Computed values

crystal; symmetry; case; method; remark; result; measured
hexagonal TeO₃; P6₃22; neutral O-site vacancy, 48-atom simulation cell; DSH; -; "calculated maximum bandgap in the neighbourhood of the Fermi energy 1.775 eV; calculated HOMO-LUMO energy gap ΔEHL 1.775 eV"; undoped TeO3 (VF3-type rhombohedral (phase I, beta-TeO3), R-3c): band gap = 3.25 eV (powder)
orthorhombic BaO₆Cl₂; Fdd2; N dopant on an O site (site 2 of 3), sublattice concentration 1/24; PBEsol; -; "calculated maximum bandgap in the neighbourhood of the Fermi energy 3.706 eV; calculated HOMO-LUMO energy gap ΔEHL 0.936 eV"; -
trigonal Al₃NP₂; P3m1; neutral P antisite on the Al site (site 2 of 6), 36-atom simulation cell; rSCAN; -; "calculated maximum bandgap in the neighbourhood of the Fermi energy 0.610 eV; calculated HOMO-LUMO energy gap ΔEHL 0.610 eV"; -
orthorhombic Sr₇TaO₈; Fmm2; closely spaced dopants; r2SCAN; -; "calculated maximum bandgap in the neighbourhood of the Fermi energy 2.755 eV; calculated HOMO-LUMO energy gap ΔEHL 0.070 eV"; -
monoclinic GaCl; C2/m; -; B3LYP; -; "calculated maximum bandgap in the neighbourhood of the Fermi energy 1.461 eV; calculated HOMO-LUMO energy gap ΔEHL 1.461 eV"; -
rock-salt YN; -; Pt dopant on an Y site, sublattice concentration 1/16; HSE06; -; "calculated maximum bandgap in the neighbourhood of the Fermi energy 0.478 eV; calculated HOMO-LUMO energy gap ΔEHL 0.000 eV; net spin magnetic moment per cell 1 μB; largest single-site spin moment (m_max) 0.639 μB"; undoped YN (Fm-3m): band gap = 1.5 eV
monoclinic Ti₂HgCl₄; C2/m; Br dopant on a Cl site (site 2 of 2), 6.25% Br doping; HSEsol; doubtful: the cells may differ in a second way, such as a distortion that only some of them made, so their differences needn't come from the stated change; "calculated maximum bandgap in the neighbourhood of the Fermi energy 0.884 eV; calculated HOMO-LUMO energy gap ΔEHL 0.884 eV"; -
tetragonal RbTlClBr; P4/mmm; neutral Rb-site vacancy, 32-atom simulation cell; MS0; -; "calculated maximum bandgap in the neighbourhood of the Fermi energy 3.173 eV; calculated HOMO-LUMO energy gap ΔEHL 0.000 eV"; -
CsO3Cl; R3m; -; HSE06@PBE; -; "calculated maximum bandgap in the neighbourhood of the Fermi energy 6.983 eV; calculated HOMO-LUMO energy gap ΔEHL 6.983 eV"; -
rhombohedral In₂Ga₃AlN₆; R3; O dopant on a N site (site 4 of 4), sublattice concentration 1/12; HSE06; -; "calculated maximum bandgap in the neighbourhood of the Fermi energy 1.655 eV; calculated HOMO-LUMO energy gap ΔEHL 0.000 eV"; -
orthorhombic ordered K₀.₂Na₀.₈I; Immm; Cs dopant on a K site, sublattice concentration 1/5; HSE06; -; "calculated maximum bandgap in the neighbourhood of the Fermi energy 4.526 eV; calculated HOMO-LUMO energy gap ΔEHL 4.526 eV"; -
WSTe; -; neutral S-site vacancy in a sheet, 36-atom simulation cell; vdW-DF-cx; -; "calculated maximum bandgap in the neighbourhood of the Fermi energy 0.976 eV; calculated HOMO-LUMO energy gap ΔEHL 0.976 eV"; -
Mo4S7Te; P3m1; neutral Mo vacancy (site 3 of 4), 36-atom cell; rVV10; -; "calculated maximum bandgap in the neighbourhood of the Fermi energy 0.418 eV; calculated HOMO-LUMO energy gap ΔEHL 0.418 eV"; -
orthorhombic Pb₆SnS₇; Immm; -; HISS+SOC; -; "calculated maximum bandgap in the neighbourhood of the Fermi energy 0.311 eV; calculated HOMO-LUMO energy gap ΔEHL 0.311 eV"; -
trirutile Ta₂VO₆; -; Co dopant on a Ta site, sublattice concentration 1/8; CAM-B3LYP; "not the ground state; doubtful"; calculated maximum bandgap in the neighbourhood of the Fermi energy 4.301 eV; -
MgCdSeTe; R3m; -; HSE06; -; "calculated maximum bandgap in the neighbourhood of the Fermi energy 1.808 eV; calculated HOMO-LUMO energy gap ΔEHL 1.808 eV"; -
orthorhombic Sn₃O₄; Pbam; -; DD-RSH-CAM; -; "calculated maximum bandgap in the neighbourhood of the Fermi energy 2.449 eV; calculated HOMO-LUMO energy gap ΔEHL 2.449 eV"; Sn3O4 (phase not stated): optical gap = 2.73 eV (microwave-hydrothermal flower-like microspheres)
triclinic FeAsO₄; P-1; neutral Li interstitial, 36-atom simulation cell; PBEsol; doubtful: two programs disagree under PBEsol; calculated maximum bandgap in the neighbourhood of the Fermi energy 0.974 eV; -
monoclinic Sr₂HfSnO₆; P2₁/c; neutral O-site vacancy (site 2 of 3), 40-atom simulation cell; HISS; -; "calculated maximum bandgap in the neighbourhood of the Fermi energy 4.471 eV; calculated HOMO-LUMO energy gap ΔEHL 4.471 eV"; -
triclinic SrCuBiSe₃; P-1; neutral Xe interstitial, 36-atom simulation cell; HSE06; -; "calculated maximum bandgap in the neighbourhood of the Fermi energy 1.323 eV; calculated HOMO-LUMO energy gap ΔEHL 1.323 eV"; -
rhombohedral ordered In₀.₂Al₀.₈As₀.₂Sb₀.₈; R3m; Mg dopant on an In site, sublattice concentration 1/4; r2SCAN; doubtful: the moment doesn't fit the electron count, so bands are partly filled on this k-mesh; "calculated maximum bandgap in the neighbourhood of the Fermi energy 0.243 eV; calculated HOMO-LUMO energy gap ΔEHL 0.000 eV"; -
AgPS4; P-1; neutral Ag vacancy (site 2 of 2), 36-atom cell; rev-vdW-DF2; -; "calculated maximum bandgap in the neighbourhood of the Fermi energy 0.734 eV; calculated HOMO-LUMO energy gap ΔEHL 0.235 eV"; -
Li6PO5Br; F-43m; neutral P vacancy, 52-atom cell; PBEsol; -; "calculated maximum bandgap in the neighbourhood of the Fermi energy 3.847 eV; calculated HOMO-LUMO energy gap ΔEHL 0.000 eV"; -
Ba3NiO4; R-3c; -; r²SCANh; doubtful; calculated maximum bandgap in the neighbourhood of the Fermi energy 2.706 eV; -